DFT-HSE06 gives In2AlAs2Sb [Imm2] a calculated band gap E$_{g}$ of 0.8 eV. rev-vdW-DF2 gives the (11$\bar{2}$0) surface of AlB2-type molybdenum diboride (10.6 Å thick) a calculated band gap E$_{g}$ of 0.0 eV. Measurements on bulk MoB2 (hexagonal, P6/mmm) find a band gap of 0 eV (metallic, no gap). rev-vdW-DF2+U gives TiBiRu$_{2}$O$_{6}$ (titanium bismuth ruthenium oxide) [No. 146] a calculated band gap E$_{g}$ of 0.0 eV. r2SCAN+rVV10 gives the (001) surface of tetragonal BaO2 [I4/mmm] (6.9 Å film) a calculated band gap E$_{g}$ of 2.9 eV. rev-vdW-DF2 gives the (11$\bar{2}$0) surface of Pb$_{2}$SSe [No. 166] (6.5 Å thick) a calculated band gap E$_{g}$ of 0.0 eV. In the lab, bulk PbS0.5Se0.5 (alloy, Fm-3m) shows a band gap of 0.33 eV (300 K). DFT-PBEsol gives Ir$_{9}$Ag$_{2}$Cu intermetallic [No. 6] a calculated band gap E$_{g}$ of 0.0 eV. DFT-HSE06 gives AlInP$_{2}$ (aluminum indium phosphide) [No. 115] a calculated band gap E$_{g}$ of 2.3 eV. Experimentally, Al0.5In0.5P (alloy, F-43m) has a smallest direct gap of 2.69 eV (film, 5 K). DFT-HSE06 gives the (11$\bar{2}$0) surface of PbSnSTe [No. 160] (4.3 Å thick) a calculated band gap E$_{g}$ of 1.8 eV. PBE+D4 gives GaS [R-3m] a calculated band gap E$_{g}$ of 1.4 eV. Measurements on GaS (3-layer polytype, R-3m) find a band gap of 2.55 eV (film, room-temperature photoluminescence). HSE06@PBE gives Sb$_{4}$S$_{3}$Te$_{3}$ [No. 12] (remark: doubtful: the step to a band edge, which was taken from another method's bands, may not hold here) a calculated band gap E$_{g}$ of 0.0 eV. GW (G₀W₀@PBE) predicts that Sc$_{3}$InN$_{4}$ (scandium indium nitride) [No. 65] has a calculated band gap E$_{g}$ of 1.7 eV. r2SCAN0 gives MgCd3O4 [P-43m] a calculated band gap E$_{g}$ of 2.8 eV.